{"formula": "B1 ZnO", "case": "-3% (110) biaxial strain, out-of-plane dimension fixed", "xc": "HSE06@PBE", "calculated energy gap [eV]": 2.7, "observed": "unstrained ZnO (wurtzite, P63mc): band gap 3.2 eV"}
{"formula": "orthorhombic CuThNaS₃", "sg": "Cmcm", "xc": "SevenNet-0 (machine-learned potential)", "compression modulus [GPa]": 35}
{"formula": "trigonal HfIn₂MgO₆", "sg": "P3̄m1", "case": "+2.25% [112̄0] uniaxial strain, lateral dimensions fixed", "xc": "r2SCAN", "energy relative to the unstrained structure [meV per atom]": 4.142, "longitudinal stress in uniaxial tension (+) or compression (−) [GPa]": 4.541}
{"formula": "GeBiSbTe4", "case": "sheet", "xc": "PBE", "remark": "doubtful", "ionization potential [eV]": 4.6}
{"formula": "monoclinic ordered WS₀.₅Se₁.₅", "sg": "C2/m", "case": "sheared by +1.5% between the [010] and [100] axes", "xc": "HSE06@PBE", "calculated direct band gap [eV]": 1.792}
{"formula": "rhombohedral In₂B₅P₇", "sg": "R3m", "xc": "PBE", "ΔEf [eV per atom]": -0.1}
{"formula": "B1 InAs", "xc": "LDA", "atomic volume [Å^3/atom]": 22, "observed": "InAs (F-43m): volume 27.79 Å³/atom (diffraction)"}
{"formula": "orthorhombic GeSi₂O₆", "sg": "C222", "xc": "HSE06@PBE", "calculated energy gap [eV]": 6.4}